First-principles data

At the DFT (r2SCAN) level, NaZr8TaC8Sb2 (R-3m) shows a theoretical band gap of 0.0 eV.

At the hybrid DFT (HSE06) level, ZrSn2O4 (P2_1/c) shows a theoretical band gap of 1.4 eV.

At the hybrid DFT (HSE06) level, Ag2TeO2F4 (Pbcn) shows a theoretical band gap of 2.1 eV.

At the DFT (r2SCAN) level, NiSiP (F-43m) shows a theoretical band gap of 0.0 eV.

At the hybrid DFT (HSE06) level, Al5As3S3 (P3m1) shows a theoretical band gap of 0.0 eV.

At the evGW0 level, ordered Na0.125Li1.875O (F-43m) shows a theoretical band gap of 8.5 eV.

At the r2SCANh level, Ni6Mo2Sb2O17 (R32) shows a theoretical band gap of 3.7 eV.

According to hybrid DFT (HSE06), Ga10Se13 (R3) has a theoretical band gap of 2.4 eV.

According to hybrid DFT (HSE06), monoclinic double perovskite strontium gadolinium tantalate has a theoretical band gap of 5.3 eV.

According to DFT (r2SCAN), Hf3Sn2N2 (R-3m) has a theoretical band gap of 0.0 eV.

At the hybrid DFT (HSE06) level, RbGaGe4Se10 (I-4) shows a theoretical band gap of 2.7 eV.

At the hybrid DFT (HSE06) level, Cs2CuAlCl2F4 (P2_1/m) shows a theoretical band gap of 4.9 eV.

According to hybrid DFT (HSE06), Hf2As4O13 (P2_1) has a theoretical band gap of 4.5 eV.

According to r2SCANh, RbCrTe2 (R-3m) has a theoretical band gap of 0.9 eV.

At the hybrid DFT (HSE06) level, CaPbS2 (Cmmm) shows a theoretical band gap of 2.7 eV.

At the r2SCAN+rVV10 level, La7Ni4Sb3Te6 (P31m) shows a theoretical band gap of 0.6 eV.

At the r2SCANh level, La16TbIr15O48 (P1) (remark: 4f levels left out) shows a theoretical band gap of 1.9 eV.

According to DD-r2SCANH with spin-orbit coupling, Be2PoTe (Pna2_1) has a theoretical band gap of 2.4 eV.

According to evGW0, calcium indate (Fd-3m) has a theoretical band gap of 4.2 eV. When CaIn2O4 (Pnma) is measured, the band gap is 3.2 eV (powder, approximate, RuO2-loaded photocatalyst).

According to DFT (r2SCAN), Nb11ReSi24 (C222) has a theoretical band gap of 0.0 eV.

At the vdW-DF-cx level, SiSe (Cmc21) shows a theoretical band gap of 0.9 eV.

According to hybrid DFT (HSE06), CuIn5S8 (F-43m) has a theoretical band gap of 1.1 eV. Experimentally, CuIn5S8 (alloy, Fd-3m) has a band gap of 1.3 eV (optical absorption).

According to DFT (r2SCAN), Ag2Al6AsP3S4 (Pmc2_1) has a theoretical band gap of 2.4 eV.

According to r2SCAN+rVV10, rubidium metaphosphate (Cmcm) has a theoretical band gap of 5.2 eV.

At the r2SCANh level, Ca7Ta16TeO48 (I4/mmm) shows a theoretical band gap of 1.9 eV.

According to GW (G0W0 from HSE06), In2TeSe2 (R3m) (start: HSE06) has a theoretical band gap of 0.6 eV.

According to DFT (r2SCAN), RbTaN2 (Pna2_1) has a theoretical band gap of 2.7 eV. Measurements on RbTaN2 (Pbca) find a band gap of 2.5 eV (powder, diffuse reflectance).

According to r2SCAN+rVV10, GaC5NH5I3 (P-1) has a theoretical band gap of 3.1 eV.

At the DFT (r2SCAN) level, CrSi2O7 (C2) shows a theoretical band gap of 3.0 eV.

At the DD-r2SCANH with spin-orbit coupling level, HfZrFe2Ru2Si2 (P-4m2) shows a theoretical band gap of 0.9 eV.

At the HSE06 with spin-orbit coupling level, SrPb2S3 (C2/m) shows a theoretical band gap of 1.7 eV.

At the hybrid DFT (HSE06) level, Cs3Ga6Ge7As4 (F-43m) shows a theoretical band gap of 0.0 eV.